Calculated properties

[PBEsol] L12 Pt3V: lattice constant a = 3.870 Å [measured: a = 3.87 Å (diffraction)]
[PBEsol] Al2NiO4 in I41/amd, Pt_Al, substitution level 1/8: lattice constant a = 5.745 Å, lattice constant c = 8.159 Å, mean distance from the doped site to its 6 nearest neighbours = 2.038 Å, change in volume per atom = 2.423 %
[PBEsol] Au3Ni in C2/m, Mn_Ni, substitution level 1/8: lattice constant a = 5.607 Å, lattice constant b = 5.604 Å, lattice constant c = 8.380 Å, mean distance from the doped site to its 12 nearest neighbours = 2.817 Å, change in volume per atom = 0.733 %
[PBEsol] NpNa3O4 in Fmmm, F_O (site 2 of 3), substitution level 1/16: lattice constant a = 6.646 Å, lattice constant b = 9.596 Å, lattice constant c = 13.27 Å, mean distance from the doped site to its 6 nearest neighbours = 2.420 Å, change in volume per atom = 0.820 %
[rVV10] Sn4VS3Se7 in P3m1: lattice constant a = 3.817 Å, lattice constant c = 29.57 Å
[r2SCAN] Zn6MgO7 in Cm: lattice constant a = 14.01 Å, lattice constant b = 3.225 Å, lattice constant c = 7.882 Å
[PBEsol] Y2C2Se in P-1: lattice constant a = 3.961 Å, lattice constant b = 6.776 Å, lattice constant c = 7.013 Å
[r2SCAN] foordite (Nb2SnO6): lattice constant a = 17.17 Å, lattice constant b = 4.891 Å, lattice constant c = 5.587 Å, β of the conventional cell = 91.42 ° [measured: Nb2SnO6 (C2/c): a = 17.12 Å (film, 20 nm, X-ray diffraction, on the paper's own axes)]
[r2SCAN+rVV10] AsNbO4 in P-1, Si_As, substitution level 1/6: lattice constant a = 5.124 Å, lattice constant b = 5.123 Å, lattice constant c = 6.633 Å, mean distance from the doped site to its 3 nearest neighbours = 1.643 Å, change in volume per atom = -1.718 %
[r2SCAN] PtTe2 in P-3m1: lattice constant a = 4.048 Å, lattice constant c = 5.533 Å [measured: a = 4.01, c = 5.201 Å (CdI2 type)]
[r2SCAN+D3(BJ)] Ga2InTeSe2 in P3m1, Bi_Te (site 2 of 2), substitution level 1/8: lattice constant a = 3.941 Å, lattice constant c = 25.07 Å, mean distance from the doped site to its 3 nearest neighbours = 2.750 Å, change in volume per atom = -0.026 %
[r2SCAN] Ga2MoNb2 in P4/mbm: lattice constant a = 6.761 Å, lattice constant c = 3.533 Å, density = 8.662 g/cm³, mean distance to the nearest neighbour = 2.545 Å, shortest distance between two atoms = 2.447 Å
[r2SCAN] CuPt3La4 in Pmm2, Pd_Pt (site 3 of 3), substitution level 1/12: lattice constant a = 3.981 Å, lattice constant b = 4.509 Å, lattice constant c = 11.31 Å, mean distance from the doped site to its 9 nearest neighbours = 3.071 Å, change in volume per atom = 0.131 %
[r2SCAN] Y10In3Te3 in P-62m, Br substituting for Te, 1 in 6: lattice constant a = 8.999 Å, lattice constant c = 6.429 Å, mean distance from the doped site to its 11 nearest neighbours = 3.397 Å, change in volume per atom = -0.204 %
[r2SCAN] delta-Pd2Al3 in P-3m1, W substituting for Al (6-fold site), 3.7% W: lattice constant a = 4.233 Å, lattice constant c = 5.155 Å, mean distance from the doped site to its 6 nearest neighbours = 2.603 Å, change in volume per atom = 0.672 %
[HSE06] Cd2MgS3 in Cmc21: lattice constant a = 12.35 Å, lattice constant b = 7.131 Å, lattice constant c = 6.678 Å, density = 3.900 g/cm³, mean distance to the nearest neighbour = 2.482 Å, shortest distance between two atoms = 2.449 Å
[r2SCAN] RuMn4W in F-43m, Hf_W, substitution level 1/4: lattice constant a = 6.604 Å, mean distance from the doped site to its 16 nearest neighbours = 2.813 Å, change in volume per atom = 1.572 %
[r2SCAN] Sr2OTe in Cmcm, Sb_Te, substitution level 1/8: lattice constant a = 4.219 Å, lattice constant b = 14.98 Å, lattice constant c = 7.255 Å, mean distance from the doped site to its 17 nearest neighbours = 3.851 Å, change in volume per atom = 0.526 %
[PBEsol] Co3Ir2 in P-6m2, Ni_Ir (site 1 of 2), 8.33% Ni-doped: lattice constant a = 2.610 Å, lattice constant c = 20.35 Å, mean distance from the doped site to its 12 nearest neighbours = 2.568 Å, change in volume per atom = -1.139 %
[r2SCAN] InLa2Ge in Amm2: lattice constant a = 4.321 Å, lattice constant b = 4.722 Å, lattice constant c = 11.77 Å
[r2SCAN] AlCu2Ni in I4/mmm: lattice constant a = 3.516 Å, lattice constant c = 7.538 Å, density = 7.582 g/cm³, mean distance to the nearest neighbour = 2.486 Å, shortest distance between two atoms = 2.486 Å
[r2SCAN] FeBa3Sb2O6 in P-3m1 (remark: not the ground state): lattice constant a = 5.834 Å, lattice constant c = 6.950 Å, density = 6.544 g/cm³, mean distance to the nearest neighbour = 2.235 Å, shortest distance between two atoms = 2.040 Å
[r2SCAN+D3(BJ)] GaPt3O8 in R-3m, Ge_Ga, substitution level 1/4: lattice constant a = 6.137 Å, lattice constant c = 12.89 Å, mean distance from the doped site to its 6 nearest neighbours = 1.943 Å, change in volume per atom = -0.073 %
[PBEsol] Ga2ZrSc2, slab cut parallel to the (101) plane, ca. 12 Å thick, in the ordered crystal's own setting: lattice constant a = 7.585 Å, lattice constant b = 8.302 Å, mean distance to the nearest neighbour = 2.746 Å, height between the outermost atoms = 11.48 Å